According to r2SCAN, ilmenite-type ZnTiO3 (R-3) has an electron effective mass of 3.21 m_e.
According to PBEsol, orthorhombic PtSi has a longest center-to-vertex distance in the Si coordination polyhedron of 2.858 Å.
According to HSE06@PBE, ordered Cd0.5Zn0.5Cl2 (#12) (+2.4% biaxial strain in the (100) plane) has a computed direct band gap of 4.845 eV.
At the rev-vdW-DF2 level, PbCdSe2 (P3m1) shows an orientationally averaged effective hole mass (harmonic average) of 0.737 m_e.
According to MACE-MPA-0+D3(BJ) (machine-learned potential), ordered BiTe0.5Se0.5 (#156) has a ΔHf of -0.3 eV/atom.
According to PBE, GaSb has a mean atomic volume of 30 Å3/atom.
At the GW (G0W0@PBE) level, BaAl2ZrO6 (P4/mmm) shows a computed direct band gap of 3.574 eV.
According to r2SCAN, a nanosheet of ordered GaSe0.5S0.5 (remark: doubtful) has an electron effective mass of 0.46 m_e.
According to LDA, GeScInS4 (#160) has a ΔHf of -1.1 eV/atom.
At the MACE-MPA-0 (machine-learned potential) level, Sn2PbSrO6 (#107) shows a lowest optical-branch frequency at the BZ center (negative for an imaginary mode) of -142.0 cm-1.
According to HSE06@PBE, ordered Ge1.5Si1.5N4 (#6) (+2% biaxial strain in the (010) plane) has a computed electronic band gap of 4.4 eV.
At the MACE-MPA-0 (machine-learned potential) level, Sn4Pt (#68) (-1% biaxial strain in the (001) plane) shows a mean atomic volume of 24 Å3/atom. As measured, unstrained Sn4Pt (Ccce) has a volume of 23.39 Å³/atom (diffraction).
According to r2SCAN, CuAgBr2 (#156) has a computed direct band gap of 0.736 eV.
According to GFN1-xTB (tight binding), Mo2WS6 (#8) (-1.5% biaxial strain in the (001) plane) has an orientationally averaged effective hole mass (harmonic average) of 0.901 m_e, an E(ε) − E(0) of 5.103 meV per atom and a half-trace of the in-plane stress tensor (compression negative) of -3.242 GPa.
According to MACE-MPA-0 (machine-learned potential), MgSnS2 (P4/mmm) has a VRH shear modulus G of 22.30 GPa, a Hill-averaged Young's modulus of 58.98 GPa, a c11 of 84.83 GPa, a c12 of 46.95 GPa, a c13 of 36.38 GPa and a c33 of 89.90 GPa.
At the HSE06@PBE level, ZnBeSe2 (#156) (+1.5% shear strain between [1-100] and [0001]) shows a computed electronic band gap of 3.3 eV.
According to PBE, MoReNa2O6 (#148) has a near-Fermi-level density of states (DOS, window half-width ≈ 0.2 eV) of 0.275 states/eV per atom.
At the PBE+D3(BJ) level, ZrLaBr2 (#160) (remark: doubtful: the average over energy may be far from the value at the Fermi level itself, and can even change the other way) shows a near-Fermi-level density of states (DOS, window half-width ≈ 0.2 eV) of 1.123 states/eV per atom.
According to PBE, CGe2Si5 (#160) has a mass density of 3.318 g/cm^3, an average nearest-neighbor distance of 2.219 Å, an a-axis length of 3.739 Å, a lattice parameter c of 36.93 Å and an avg. NN distance at the C site (4 neighbors) of 2.149 Å.
At the PBEsol level, ordered Hf0.5Zr0.25Ti0.25O2 (#6) (+4.5% biaxial strain in the (010) plane) shows a computed direct band gap of 2.795 eV.
At the PBE level, CoMnPr (#46) (-1.2% biaxial strain in the (001) plane) shows a mean atomic volume of 16 Å3/atom.
At the PET-MAD-S 1.6 (machine-learned potential) level, HfZr4C2N3 (Cm) (-2.4% biaxial strain in the (001) plane) shows a mean atomic volume of 12 Å3/atom.
At the PBE level, Li2ScAlO4 (P-3m1) shows an electron effective mass of 0.47 m_e.
At the LDA level, TiSiC2 (#156) (remark: doubtful: it includes the strain energy of another functional's geometry) shows a ΔHf of -0.1 eV/atom.